Computed values

CdPb3Te4 in Pmmm, -2% (001) biaxial strain / GFN1-xTB (tight binding) / volume: 29.1 Å³ per atom
BaAg3Ga in I4mm / PBEsol+U / volume: 23.1 Å³ per atom
PdNbTiHf in P4mm / SOGGA11 / volume: 18.1 Å³ per atom
SnTaBa2O6 in P4/mmm / r²SCAN-L / volume: 14.6 Å³ per atom
ordered MoS0.5Te1.5 in P-3m1 / rVV10 / volume: 24.4 Å³ per atom
CdCu2SiS2Te2 in Fmm2 / HSE / volume: 23.6 Å³ per atom
Ga4InP3As2 in R3m, +1% strain applied along the [11-20] axis / GGA-PBEsol / volume: 22.3 Å³ per atom
ordered Sn0.875Ge0.125 in Cm, at p = 2 GPa / HSE / volume: 32.2 Å³ per atom
Ge3Si2C in I-4m2, -0.5% (001) biaxial strain / PET-MAD-S 1.6 (machine-learned potential) / volume: 17.9 Å³ per atom
BaGa in Cmcm / r²SCAN+SOC / volume: 34.8 Å³ per atom
SnGeO4 in P2/c / GGA-PBEsol / volume: 10.5 Å³ per atom
H3BOF4 in P-1, at 6 GPa / HSE06+D3(BJ) / volume: 7.6 Å³ per atom [experimental value: H3BOF4 (P-1) at ambient pressure: volume = 9.84 Å³/atom (diffraction)]
BaSb2As2O11 in R-3m / MACE-MPA-0 (machine-learned potential) / volume: 16.4 Å³ per atom
Zn2Mg2S3Se in Pm / r²SCAN / volume: 21.9 Å³ per atom
caesium silver indium chloride double perovskite in Fm-3m / MACE-MPA-0 (machine-learned potential) / volume: 30.6 Å³ per atom [experimental value: volume = 28.68 Å³/atom (213 K, diffraction)]
AuHf4C2P in P-6m2 / OFR2 / volume: 15.5 Å³ per atom
CuSrTeF in P4/nmm, +2.4% strain applied along the [100] axis / r²SCAN+SOC / volume: 20.9 Å³ per atom
Ru3TaGe2 in P4/mmm / HSE / volume: 14.1 Å³ per atom
MgCdSi2As4 in I-4, +1.2% uniaxial strain along [110] / r²SCAN / volume: 23.7 Å³ per atom
GaIrZrMg in F-43m / PET-OMat-S (machine-learned potential) / volume: 16.7 Å³ per atom
tricopper nitride (Cu3N) in P6322 / GGA-PBEsol / volume: 10.6 Å³ per atom [experimental value: Cu3N (Pm-3m): volume = 13.87 Å³/atom (diffraction)]
MoTa2 in P4/nmm / GGA-PBEsol / volume: 16.8 Å³ per atom
Sc2SiTe in R3m / GGA-PBEsol / volume: 22.4 Å³ per atom
Li2KSb in Amm2 / HSE / volume: 29.6 Å³ per atom